Computed values

DFT-PBE run on zirconium vanadium ruthenium silicide Zr2VRu3Si3 [Amm2], -1.2% biaxial strain in the (001) plane finished: volume = 15.0 Å³ per atom
PW91 run on LiSbCr4O8 [Imm2] finished: theoretical smallest direct gap = 1.331 eV
DFT-PBE run on nickel bromide NiBr2 [P-3m1], at 3 GPa finished: net magnetic moment = 0.67 μB per atom
GFN1-xTB (tight binding) run on In7N2P3As2 [Cm] (remark: without LO-TO splitting) finished: highest zone-center phonon frequency = 416 cm⁻¹
DFT-PBEsol run on Sn5C3Ge2 [R3m], at 2.5 GPa finished: volume = 19.4 Å³ per atom
DFT-PBE run on Ga6AlN2As5 [Cm] finished: density = 5.125 g/cm³, mean distance to the nearest neighbour = 2.215 Å, lattice constant a = 16.46 Å, lattice constant b = 3.853 Å, lattice constant c = 9.271 Å, β of the conventional cell = 110.8 °
DFT-PBEsol run on shandite-type Pd3Pb2S2, +1% uniaxial strain along [11-20] finished: lattice constant a = 5.932 Å, lattice constant c = 13.79 Å, density = 9.384 g/cm³, mean distance to the nearest neighbour = 2.499 Å, shortest distance from Pd to its first shell of neighbours = 2.331 Å, longest distance from Pd to its first shell of neighbours = 2.333 Å [measured: unstrained Pd3Pb2S2 (laflammeite, monoclinic): density 9.41 g/cm³ (natural mineral, calculated from X-ray cell)]
GFN1-xTB (tight binding) run on ordered GaP0.5As0.5 [Cm], +1.6% uniaxial strain along [001], other dimensions held finished: energy relative to the unstrained cell = 1.910 meV/atom, uniaxial stress, positive in tension = 1.632 GPa
DFT-r2SCAN run on yttrium scandium oxide YScO3 [Pm-3m] finished: energy relative to the R-3c structure = 408.9 meV/atom
DFT-r2SCAN run on PbGeC2 [P-4m2], -2% uniaxial strain along [110] finished: volume = 14.8 Å³ per atom
PBE+D3(BJ) run on δ-GaSe [P63mc] finished: volume = 24.6 Å³ per atom [measured: volume 24.41 Å³/atom (diffraction)]
PET-OMat-S (machine-learned potential) run on GeHf2N4 [Pm] finished: lowest optical phonon at the zone centre (negative if imaginary) = -123.6 cm⁻¹
rev-vdW-DF2 run on gallium aluminum oxide GaAlO3 [Cm] finished: hole mass (harmonic mean over directions) = 3.419 m_e
PBE+D3(BJ) run on ordered WS1.5Se0.5 [P-3m1], -1.2% biaxial strain in the (0001) plane finished: lattice constant a = 3.146 Å, lattice constant c = 24.72 Å, density = 8.509 g/cm³, mean distance to the nearest neighbour = 2.422 Å, shortest distance from Se to its first shell of neighbours = 2.519 Å, longest distance from Se to its first shell of neighbours = 2.519 Å
r2SCAN+D4 run on ordered InGa0.5Al0.5O3 [R3], +1% biaxial strain in the (0001) plane finished: mean electron effective mass = 0.25 electron masses
GFN1-xTB (tight binding) run on ordered Ge0.375Si0.625 [Cm], +0.75% uniaxial strain along [100] (remark: doubtful) finished: mean electron effective mass = 0.29 electron masses
DFT-PBE run on intermetallic NiRu2Al3 [P-3m1] finished: density of states within about 0.2 eV of the Fermi level = 0.240 states/eV per atom, Drude plasma energy (mean over directions) = 4.921 eV, Drude plasma energy (in the basal plane) = 5.107 eV, Drude plasma energy (along c) = 4.526 eV, resistivity times mean free path, ρλ (mean over directions) = 14.90 10⁻¹⁶ Ω m², resistivity times mean free path, ρλ (in the basal plane) = 14.03 10⁻¹⁶ Ω m²
DFT-PBEsol run on Cd5Zn2SSe6 [R3m], +4.5% biaxial strain in the (10-10) plane, other dimensions held finished: theoretical smallest direct gap = 0.268 eV
TPSS run on calcium zinc oxide CaZnO2 [Cmmm] (remark: doubtful: it includes the strain energy of another functional's geometry) finished: formation energy = -2.11 eV per atom
RPBE+SOC run on silver gallium telluride AgGaTe2 [R3m] finished: density of states within about 0.2 eV of the Fermi level = 0.523 states/eV per atom, mean Fermi velocity = 6.095 10⁵ m/s
DFT-PBEsol run on In2Al4N5P [P3m1], -1% biaxial strain in the (0001) plane finished: volume = 13.3 Å³ per atom
DFT-r2SCAN run on Mg2NiSi2O7 [P-421m] finished: largest spin moment on one atom = 1.670 μB
rev-vdW-DF2 run on intermetallic MoRu [P-6m2] finished: volume = 14.7 Å³ per atom
r2SCAN+rVV10 run on molybdenum hydride MoH6 [Im-3m] finished: volume = 6.7 Å³ per atom
MACE-MPA-0 (machine-learned potential) run on Ti2TaC2Si [P63mc] finished: volume = 12.2 Å³ per atom
PBE+D3(BJ) run on ordered HfS0.5Se1.5 [P3m1], -0.5% biaxial strain in the (0001) plane finished: volume = 23.4 Å³ per atom
vdW-DF-C09 run on Ta5MoN6 [P-6m2], -1.2% biaxial strain in the (0001) plane finished: theoretical band gap = 0.00 eV
DFT-PBE run on HgZn2PAs [P4mm] finished: density of states within about 0.2 eV of the Fermi level = 0.347 states/eV per atom
DFT-PBEsol run on wurtzite CdS [P63mc], +4.5% shear strain between [0001] and [1-100] finished: theoretical band gap = 1.03 eV [measured: unstrained CdS (wurtzite, P63mc): band gap 2.5 eV (bulk)]
MACE-MPA-0 (machine-learned potential) run on scandium gallium oxide ScGaO3 [C2/m] finished: lowest optical phonon at the zone centre (negative if imaginary) = 95.40 cm⁻¹
DFT (LDA) run on SnCuO2 [P4mm] finished: volume = 14.8 Å³ per atom
DFT-PBE run on ordered PdGe0.5Si0.5 [P21/m] finished: formation energy = -0.49 eV per atom